Simulation summary

According to PBE, rhombohedral BaTiO3 (R3m) (+1.6% uniaxial strain along [0001], other dimensions held) has an energy relative to the unstrained cell of 1.819 meV/atom and a uniaxial stress, positive in tension of 2.857 GPa.
According to MS2, GeTeO$_4$ (Cmmm) (under 5 GPa) has a hole mass (harmonic mean over directions) of 0.544 m_e.
According to PBEsol, Zr$_4$O$_7$Te (Pmm2) (-2.4% uniaxial deformation along [010]) has an energy relative to the unstrained cell of 4.664 meV/atom and a uniaxial stress, positive in tension of -4.340 GPa.
According to PBEsol, BaSc$_2$ZrO$_6$ (P4/mmm) has a mean electron mass of 0.75 m_e.
At the LDA level, GaGe2SbS5 (P3m1) shows a volume of 19.4 Å³/atom.
In the lab, PdSn4 (Ccce) shows a volume of 23.55 Å³/atom (diffraction). At the PBEsol level, PdSn$_4$ (Ccce) shows a volume of 23.6 Å³/atom.
According to PBE, a sheet of MgZnAsCl (+0.5% in-plane biaxial strain) (remark: doubtful) has an electron affinity of 3.95 eV.
According to PET-OMat-S (machine-learned potential), Fe$_2$CoPdNi$_4$ (Pmmm) (-2.25% uniaxial deformation along [010], cell otherwise fixed) has an energy relative to the unstrained cell of 4.463 meV/atom and a uniaxial stress, positive in tension of -5.174 GPa.
At the r2SCAN level, a sheet of ordered Hf$_{0.5}$Zr$_{0.5}$AsI (remark: doubtful) shows an ionization energy of 4.66 eV.
At the PBE level, BaHCl (barium hydride chloride) (P6$_3$/mmc) shows a calculated band gap of 3.52 eV.
According to LDA, Janus SnSSe (P3m1) ((0001) biaxial strain, ε = -0.75%) has a volume of 22.9 Å³/atom.
According to optB86b-vdW, ordered Ni$_2$Ge$_{0.5}$Si$_{0.5}$ (C2/m) (lattice parameters set to Pt$_4$GeSi values) has a density of states within about 0.2 eV of the Fermi level of 0.628 states/eV per atom.
At the LDA level, Pb3Se2Te (C2/m) (+2% biaxial strain in the (001) plane) shows a lattice constant a of 19.37 Å, a lattice constant b of 4.440 Å, a lattice constant c of 8.587 Å, a density of 8.436 g/cm³, a mean distance to the nearest neighbour of 3.054 Å and a shortest distance from Te to its first shell of neighbours of 3.169 Å.
According to PET-OMat-S (machine-learned potential), HfMn$_6$Ga$_6$ (P6/mmm) (remark: without LO-TO splitting) has a top optical phonon of 324 cm-1.
At the MACE-MPA-0 (machine-learned potential) level, BaSrRu2O6 (Imm2) (-0.8% biaxial strain in the (001) plane) shows an energy relative to the unstrained cell of 1.247 meV/atom and a mean in-plane stress, positive in tension of -1.937 GPa.
According to PBE+D3(BJ), SiSSe (P3m1) has a shear modulus (Hill average) of 31.65 GPa, a Young's modulus (Hill average) of 76.76 GPa, an elastic constant C11 of 182.9 GPa, an elastic constant C12 of 41.50 GPa and an elastic constant C13 of 8.81 GPa.
According to MACE-MPA-0 (machine-learned potential), alpha-bismuth triborate has a lowest optical phonon at the zone centre (negative if imaginary) of 120.2 cm⁻¹.
According to PBE, PdNiSi (F-43m) (remark: without LO-TO splitting) has a top optical phonon of 279 cm-1.
At the PBEsol level, In$_2$AlNSb$_2$ (Cm) shows a density of 5.719 g/cm³, a mean distance to the nearest neighbour of 2.257 Å, a lattice constant a of 13.64 Å, a lattice constant b of 4.131 Å, a lattice constant c of 5.798 Å and a β of the conventional cell of 114.0 °.
At the PET-OMat-S (machine-learned potential) level, NaVO$_2$ (C2/m) shows a volume of 11.1 Å³/atom.
At the PBE level, Si$_3$N$_4$ (silicon nitride) (P6$_3$/m) (P = 20 GPa, starting from P63) shows an enthalpy relative to the I-43d structure of 2.12 meV/atom.
At the PBE+U level, KPtCoF$_5$ (Imma) shows a net moment of 0.00 μB/atom.
At the PBEsol level, ordered Sc$_{0.75}$In$_{0.25}$N (C2/m) (-1.5% biaxial (001) strain at constant perpendicular cell length) shows a mean electron mass of 0.34 m_e.
According to HSE06@PBE, WSeTe (P-6m2) has a calculated band gap of 1.14 eV.
At the PBEsol level, YGaN$_2$ (P4/mmm) shows a lowest optical phonon at the zone centre (negative if imaginary) of -248.4 cm⁻¹.
According to MACE-MPA-0 (machine-learned potential), ordered Cd$_{0.25}$Zn$_{0.75}$ (Pmm2) has a volume of 17.0 Å³/atom.
At the r2SCAN level, Ag$_2$CuSn (Pm) ((001) biaxial strain, ε = +2.4%) shows a volume of 17.6 Å³/atom.
At the PBEsol level, NaZn$_2$Ge$_2$ (I4/mmm) (-1% uniaxial deformation along [001]) shows a mean transverse strain of 0.271 %.
Measurements on unstrained ThTi2O6 (C2/m) find a volume of 12.86 Å³/atom (diffraction). At the r2SCAN level, brannerite-type thorium titanate (+1% uniaxial deformation along [001]) shows a volume of 13.0 Å³/atom.
At the RPBE+D3 level, ordered InGa$_{0.5}$Al$_{0.5}$Se$_3$ (P-6m2) shows a calculated band gap of 0.00 eV.
According to PET-OMat-S (machine-learned potential), InBNP (P3m1) has a shear modulus (Hill average) of 58.95 GPa, a Young's modulus (Hill average) of 152.4 GPa, an elastic constant C11 of 221.9 GPa, an elastic constant C12 of 60.89 GPa, an elastic constant C13 of 58.91 GPa and an elastic constant C33 of 310.5 GPa.
At the GW (G0W0 from PBE) level, HfSiO$_4$ (hafnium silicate) (Cmmm) (under 4.5 GPa) shows a calculated smallest direct gap of 3.806 eV.